Formula; Symmetry; System; Theory; Remark; Result; lab value
MgGeO3 (magnesium metagermanate); C2/m; -; HSE06@PBE; -; calculated band gap 4.71 eV; MgGeO3 (Pbca): optical gap = 5.68 eV (polycrystal, 295 K, diffuse reflectance)
Mg3BeO4; Cm; -; r²SCAN; doubtful: it includes the strain energy of another functional's geometry; mixing enthalpy with respect to P63mc BeO and P63mc MgO 108.3 meV/atom; -
tetragonal PbTiO3; P4mm; -; GGA-PBEsol; -; "average high-frequency dielectric constant 7.193; polarization-averaged long-wavelength refractive index 2.682"; electronic permittivity = 6.25, refractive index = 2.75 (tetragonal, at 589 nm)
Sr2LaRuO6; R-3; -; HSE06@PBE; -; highest spin magnetic moment among all atomic sites 2.010 Bohr magnetons; -
CaPbB4C4; I422; -; GGA-PBE; doubtful: the cell and its end members may not have kept one structure; mixing enthalpy with respect to I4/mcm CaB2C2 and I4/mcm PbB2C2 15.63 meV/atom; -
Ga4AsP3; P-43m; -; GW (G₀W₀@PBEsol); -; calculated band gap 1.64 eV; GaP0.75As0.25 (alloy, F-43m): band gap = 2.12 eV (300 K, indirect, single-crystal epitaxial film, optical measurement)
InAlAsSb; P3m1; neutral Sb-on-Al antisite, 36-atom cell; DFT-LDA; -; density of electronic states g(E) within roughly 0.4 eV on either side of the Fermi level 0.100 states/eV per atom; -
MgSiN2 (magnesium silicon nitride); -; (110) slab, about 10 Å thick (on the ordered crystal's own axes), with Ge for the outermost Mg; GGA-PBEsol; -; calculated Eg^dir 2.492 eV; -